DFT-r2SCAN gives CaTa2O6 (Imm2) a CBM effective mass of 0.67 m0. DFT-HSE06 gives ordered Ti0.25Hf0.25Zr0.5 (P4/mmm, #123) (cell parameters taken from ScHfZr2) a N(E) within ~0.2 eV of EF of 1.254 states/eV per atom and an avg. Fermi velocity vF of 3.924 10⁵ m/s. MACE-MPA-0 (machine-learned potential) gives LaRh2Si2C (I4/mmm, #139) a VRH shear modulus G of 61.13 GPa, an E_Hill of 161.6 GPa, a C11 of 213.3 GPa, a C12 of 129.9 GPa, a C13 of 101.3 GPa and a C33 of 266.9 GPa. DFT-PBEsol predicts that La3AlS (Pm-3m, #221) has a N(E) within ~0.2 eV of EF of 0.632 states/eV per atom, a VRH shear modulus G of 28.12 GPa, an E_Hill of 72.46 GPa, a C11 of 145.9 GPa, a C12 of 12.78 GPa and a C44 of 14.40 GPa. rVV10 gives TiSnSe4 (P-3m1, #164) a calculated VBM–CBM gap of 0.00 eV. DFT-r2SCAN predicts that Mn6N (P-31m, #162) (biaxial ε∥ = +1.6%, (0001) plane) has a calculated VBM–CBM gap of 0.00 eV. MACE-MPA-0 (machine-learned potential) predicts that Sc3SiN (P4/mbm, #127) has a C44 of 71.63 GPa, a νH of 0.252, a longitudinal wave speed cL in a polycrystal of 7.573 km/s, a S-wave velocity of the polycrystalline material of 4.364 km/s and an elastic Debye temperature θD of 570.9 K. DFT-HSE06 gives LaAuN (P4/nmm, #129) a formation enthalpy of -0.89 eV atom⁻¹. r2SCAN+rVV10 gives PdPt3Ni4Ge2Si2 (I4mm, #107) a formation enthalpy of -0.53 eV atom⁻¹. DFT-r2SCAN predicts that sphalerite ZnTe (+1.6% axial strain in the [111] direction) has a V/N of 28.8 Å³ per atom. Measurements on unstrained ZnTe (F-43m) find a volume of 28.22 Å³/atom (diffraction). PET-OMAD-S (machine-learned potential) gives Zr4BiAs3Se4 (Cm) a V/N of 21.0 Å³ per atom. DFT-HSE06 gives Zn6PbS6Se (R3m) (on the lattice of Zn6HgS6Se) a calculated smallest direct gap of 1.891 eV.